[DFT-r2SCAN] Th3CeO8 (space group Pm-3m): mean atomic volume = 14.3 Å^3/atom
[r²SCAN+rVV10] RbVTe2 (space group C2/c): mean atomic volume = 36.4 Å^3/atom
[DFT-r2SCAN] GaAu2Ba2 (space group C2/m): mean atomic volume = 31.0 Å^3/atom
[r²SCAN+rVV10] SrIBr2 (space group C2/m): mean atomic volume = 41.4 Å^3/atom
[DFT-r2SCAN] Ba5Pb3 (space group I4/mcm): mean atomic volume = 45.4 Å^3/atom
[r²SCAN+U] Fe4Bi3LaO12 (space group Pm): mean atomic volume = 12.1 Å^3/atom
[DFT-r2SCAN] Sn3Ru2 (space group Pcca): mean atomic volume = 19.1 Å^3/atom [measured: Sn3Ru2 (P-4c2): volume 18.88 Å³/atom (diffraction)]
[r²SCAN+U] Nb2Mg2CuO8 (space group C2/c): mean atomic volume = 11.1 Å^3/atom
[DFT-r2SCAN] NbAlBa4O8 (space group Cmmm): mean atomic volume = 15.3 Å^3/atom
[r²SCAN+rVV10] Rb2LiCmI6 (space group Fm-3m): mean atomic volume = 42.0 Å^3/atom
[DFT-r2SCAN] Au3In2Ge (space group Cmc21): mean atomic volume = 21.0 Å^3/atom
[DFT-r2SCAN] Sr2CaGa2 (space group P4/mbm): mean atomic volume = 32.7 Å^3/atom
[DFT-r2SCAN] Pd5LaCaP2 (space group P4/mmm): mean atomic volume = 17.3 Å^3/atom
[DFT-r2SCAN] AlBe4Fe (space group F-43m): mean atomic volume = 9.1 Å^3/atom
[r²SCAN+U+rVV10] RbKMnBr4 (space group P21/m): mean atomic volume = 34.5 Å^3/atom
[DFT-r2SCAN] Al3Ni6Ti (space group P21/m): mean atomic volume = 11.7 Å^3/atom